## TiCr2In (space group P4/nmm)
DFT (r2SCAN) results
decomposition energy ΔE_d (compound minus competing phases): 134 meV per atom
electronic DOS g(E_F): 0.49 per eV per atom

## TaMo₂C₂ (space group No. 12)
DFT (r2SCAN) results
crystallographic density D_x: 10.93 g/cm³
decomposition energy ΔE_d (compound minus competing phases): 99 meV per atom
crystal binding energy relative to isolated atoms: 7.14 eV/atom
electronic DOS g(E_F): 0.46 per eV per atom

## Ni2CoMoO6 (space group P-1)
r2SCAN+U results
heat of formation: -1.51 eV/atom

## MgCN₂ (space group No. 122)
GW (G0W0@r2SCAN) results
calculated energy band gap: 5.83 eV

## ZnMn2WO6 (space group R3)
r2SCAN+U+rVV10 results
calculated energy band gap: 2.24 eV

## LiNO3 (space group P6122), start: r²SCAN
derived from DFT (r2SCAN) results
band gap of the r2SCAN starting point for G0W0: 4.17 eV

## TiO₂ (space group No. 15)
DFT (r2SCAN) results
mean atomic volume: 16.1 Å3/atom
experiment: TiO2 (P42/mnm): volume = 10.41 Å³/atom (diffraction)

## tetragonal ZrOS (space group P4/nmm), compare: structure
PBEsol against the same structure relaxed again results
PBEsol energy above the lower-energy polymorph reported for this attempt: -21 meV per atom

## Cu₂SiS₃ (space group No. 36)
hybrid DFT (HSE06) results
calculated energy band gap: 2.39 eV
experiment: Cu2SiS3 (phase not stated): band gap = 2.56 eV

## Rb6NiPd2Cr6Te12 (space group Fmmm)
hybrid DFT (HSE06) results
average altermagnetic spin splitting (HSE06): 0.133 eV

## TiV₃S₄ (space group No. 164)
DFT (r2SCAN) results
max. atomic moment: 2.22 μB
magnetization: 0.00 T

## Fe₂Ti₃N₃ (space group No. 139)
DFT (r2SCAN) results
remark: the magnetic order is undecided
magnetic moment per atom: 0.00 μ_B/atom